First-principles data

Q: What does rigid-ion Morse (force field) give for Cu2O in Pn-3m (-1.2% biaxial strain in the (111) plane) (remark: without LO-TO splitting)?
A: The highest Γ-point phonon frequency is 723 cm^-1.
Measurements on unstrained Cu2O (cuprite, Pn-3m) find a highest zone-centre phonon of 605 cm⁻¹ (single crystal, infrared reflectance with Kramers-Kronig transformation).

Task: estimate the GGA-PBEsol result for PtCo3SnS2 in R-3m (+1.6% uniaxial strain along [0001]).
Answer: lattice constant a 5.151 Å, unit-cell parameter c 13.32 Å, crystal density 9.030 g/cm³, mean NN distance 2.279 Å, minimum first-shell coordination distance d$_{min}$ of Co 2.141 Å and longest center-to-vertex distance in the Co coordination polyhedron 2.141 Å

Q: What does LDA give for In4PAs3 in Cm?
A: The cell volume per atom is 27.0 Å3/atom.

Task: estimate the GGA-PBEsol result for zb-chromium antimonide.
Answer: crystal density 5.273 g/cm³, mean NN distance 2.610 Å, lattice constant a 6.027 Å and shortest interatomic distance involving Cr 2.610 Å
Experiment gives CrSb (P63/mmc) a density of 7.11 g/cm³.